{"formula": "CdF4Sr", "sg": "I4_1/a", "xc": "vdW-DF2", "remark": "doubtful", "hole effective mass (harmonic mean over directions) [m_0]": 4.580}
{"formula": "Hg4Se2Te3Zn", "sg": "R3m", "case": "under biaxial strain of -1% in the (11-20) plane", "xc": "PBEsol", "lowest zone-center optical phonon frequency (negative if imaginary) [cm^-1]": 16.28}
{"formula": "ordered MgSe0.6Te0.4", "sg": "Imm2", "xc": "r2SCAN", "V/N [Å³ per atom]": 29.1}
{"formula": "Ni2PdSn4", "sg": "R-3m", "xc": "TASK", "electronic DOS in a window of about ±0.2 eV centered on the Fermi energy [states/eV per atom]": 0.310}
{"formula": "GeO4Zr", "sg": "I4_1/a", "case": "under biaxial strain of +0.8% in the (100) plane", "xc": "rigid-ion Morse (force field)", "V/N [Å³ per atom]": 10.6, "expt.": "unstrained GeO4Zr (I41/a): volume = 10.41 Å³/atom (diffraction)"}
{"formula": "Ag4AlTi", "sg": "Cmmm", "xc": "optB86b-vdW", "electronic DOS in a window of about ±0.2 eV centered on the Fermi energy [states/eV per atom]": 0.409}
{"formula": "ordered LaP0.75Sb0.25", "sg": "Cmmm", "xc": "PET-OMat-S (machine-learned potential)", "V/N [Å³ per atom]": 29.5}
{"formula": "PSiTa", "sg": "P4/nmm", "xc": "WC", "V/N [Å³ per atom]": 14.9}